DFT results

W3GeSi5 [Fmm2], (010) surface, 13.7 Å film by DFT (PBEsol) => DOS near EF (about ±0.2 eV) 0.466 states/eV per atom
ZrGe₂O₆ [C222] by MACE-MPA-0 (machine-learned potential) => volume 19.9 Å^3/atom
Hf₄SeS₃Te₄, free-standing 2D crystal by DFT (PBE) (remark: doubtful: the cell and its end members may not have kept one structure) => mixing energy relative to isostructural HfSeTe and HfSTe sheets -0.899 meV/atom
TiHfSi₂ [Pmn2₁], (1 0 0)-oriented surface, slab thickness = 9.2 Å by DFT (r2SCAN) => DOS near EF (about ±0.2 eV) 0.415 states/eV per atom
Zn₂MgO₃ [P6₃mc], neutral oxygen-site vacancy (next to 1 Mg and 3 Zn), 36-atom supercell by HSE06@PBE => theoretical largest eigenvalue gap in the neighborhood of the Fermi level 1.794 eV, theoretical energy gap between occupied and unoccupied states 1.794 eV; vs lab value: Zn2MgO3 (alloy, P63mc): band gap = 3.99 eV (film, optical transmission)
AlGaInAs₃ [Imm2] by PET-OMAD-S (machine-learned potential) => E_f -0.30 eV atom⁻¹
ThTe₂I₂ [C2/m], free-standing 2D crystal, 1L nanosheet by rVV10 => E_vac − E_CBM 4.24 eV
WTaC [P3m1], (112̄0)-oriented surface, slab thickness = 4.6 Å by DFT (PBEsol) => ⟨dNN⟩ 2.072 Å, slab thickness d between the centres of the outermost atoms 3.072 Å, min. internuclear distance 2.036 Å
B2 AlFe, neutral iron-site vacancy, 32-atom supercell by DFT (PBE) => average outward displacement of the defect's nearest neighbors -0.030 Å, maximum displacement of a host atom from its unrelaxed position 0.077 Å
Mg₂SSe [R3m], (112̄0)-oriented surface, slab thickness = 6.2 Å by DFT (PBE) => γ_surf 0.51 J m-2
Na₂Sb₂TeSe₃ [Pm] by MACE-MPA-0+D3(BJ) (machine-learned potential) => vt (polycrystal) 1.968 km s⁻¹, elastic Debye temperature θD 219.1 K
wurtzite AlN [P6₃mc] by hybrid DFT (HSE06) => theoretical energy band gap 5.34 eV; vs lab value: band gap = 6.0 eV (hexagonal)
AlB2-type HfB₂, lead on the hafnium site, doped with 12.5% lead by DFT (LDA) => DOS near EF (about ±0.4 eV) 0.135 states/eV per atom
FeTi [Pm3̄m] by PW91 => DOS near EF (about ±0.4 eV) 0.391 states/eV per atom
Fe4N [Pm-3m], O substituting for N, 25% O by DFT (PBEsol) => DOS near EF (about ±0.4 eV) 1.032 states/eV per atom, net spin magnetic moment per cell 38.48 μ_B, largest single-site spin moment (m_max) 2.896 μ_B
Bi₂Mg₂Ba [P3̄m1], tellurium on the bismuth site, substitution level 1/12 by DFT (r2SCAN) => unit cell dimension a 4.887 Å, cell parameter along the c axis 8.270 Å, average nearest-neighbor distance at the 4-coordinate dopant site 3.007 Å, relative variation of the volume per atom 0.129 %
AlLaGe [I4₁md], (1 1 0)-oriented surface, slab thickness = 6.0 Å by DFT (LDA) => ⟨dNN⟩ 2.640 Å, slab thickness d between the centres of the outermost atoms 4.341 Å, min. internuclear distance 2.426 Å
Ni₂GeSi [P2₁/m] by DFT (PBE) => min. internuclear distance 2.288 Å
TiNbMoSi6 [P2] by DFT (PBEsol) => unit cell dimension a 4.692 Å, cell length b 6.493 Å, cell parameter along the c axis 4.697 Å
CdZnLi₄Cl₈ [F4̄3m] by PBE+D3 => vt (polycrystal) 2.047 km s⁻¹, elastic Debye temperature θD 249.7 K
RuLaSi₃ [I4mm], (1 0 0)-oriented surface, slab thickness = 8.5 Å by DFT (PBE) => ⟨dNN⟩ 2.526 Å, slab thickness d between the centres of the outermost atoms 6.369 Å, min. internuclear distance 2.332 Å
FePd [R-3m] by MEAM (force field) => incompressibility 169 GPa
GeSiN₂O [P2₁] by PW91 (remark: doubtful: it includes the strain energy of another functional's geometry) => E_f -1.12 eV atom⁻¹
BaSeS [Cc], (010) surface, 9.6 Å film by HSE06@PBE => E_vac − E_CBM 2.64 eV
AgSb2AlSe5 [P3m1] by rev-vdW-DF2 => E_f -0.35 eV atom⁻¹
Al₂CS [R3̄m], (112̄0)-oriented surface, slab thickness = 6.4 Å by PBE+D4 => E_vac − E_CBM 4.27 eV
tetragonal WSi₂, with -2.4% equibiaxial strain applied parallel to (001) by DFT (PBE) => DOS near EF (about ±0.4 eV) 0.151 states/eV per atom
AuRbO [I4/mmm], (1 1 0)-oriented surface, slab thickness = 14.0 Å by DFT (LDA) => ionization potential (IP) 3.40 eV
L12 Fe₃Ge, (1 1 1)-oriented surface, slab thickness = 4.2 Å by DFT (PBE) (remark: doubtful: it includes the strain energy of another functional's geometry) => γ_surf 1.52 J m-2
NaInSe2 [R-3m], Ti substituting for In, 14.3% Ti by DFT (PBEsol) (remark: doubtful) => net spin magnetic moment per cell 0.997 μ_B
VTiSi₄ [P2/c], (0 0 1)-oriented surface, slab thickness = 11.5 Å by rev-vdW-DF2 => DOS near EF (about ±0.2 eV) 0.538 states/eV per atom
Al4AsP3 [P-43m], neutral As-on-Al antisite, 32-atom cell, from the pure elements by PET-OMat-S (machine-learned potential) => formation energy E_f 2.40 eV